Computed values

PBE run on VSi2O6 (space group P42/mnm) finished: volume = 8.7 Å³/atom
r2SCAN run on RhPb (space group P-62m) finished: volume = 21.0 Å³/atom; vs observed: RhPb (P6/mmm): volume 20.61 Å³/atom (diffraction)
PBE run on NaCl finished: volume = 23.1 Å³/atom; vs observed: volume 22.19 Å³/atom (diffraction)
r2SCAN run on LaTaO4 (space group I41/amd) finished: volume = 16.6 Å³/atom; vs observed: LaTaO4 (Cmc21): volume 13.72 Å³/atom (diffraction)